Computed values

Q: What does WC give for cubic GeTe (Fm-3m)?
A: The average volume per atom is 25.7 Å3/atom.
Measurements on it find a volume of 26.81 Å³/atom (diffraction).

Task: estimate the DFT-PBEsol result for Zr<sub>3</sub>O (P6<sub>3</sub>22) (biaxial ε<sub>∥</sub> = +1%, (10-10) plane).
Answer: average volume per atom 17.6 Å3/atom
As measured, unstrained Zr3O (R-3c) has a volume of 17.83 Å³/atom (diffraction).

Task: estimate the DFT-PBE result for PdPtSi<sub>2</sub> (Pmc2<sub>1</sub>).
Answer: average volume per atom 15.2 Å3/atom

Q: What does DFT-PBE give for bcc cobalt?
A: The average volume per atom is 11.1 Å3/atom.
Experimentally, Co (Fm-3m) has a volume of 11.13 Å³/atom (diffraction).

Q: What does EAM (force field) give for FePtNi (P3m1)?
A: The average volume per atom is 12.1 Å3/atom.

Q: What does PW91 give for ThCr2Si2-type BaRh<sub>2</sub>As<sub>2</sub> (+1% [100] uniaxial strain)?
A: The average volume per atom is 21.9 Å3/atom.

Task: estimate the BLYP result for TaCu (P-6m2).
Answer: average volume per atom 16.1 Å3/atom

Task: estimate the r²SCAN+D3(BJ) result for In2TeSe (P-6m2).
Answer: average volume per atom 32.8 Å3/atom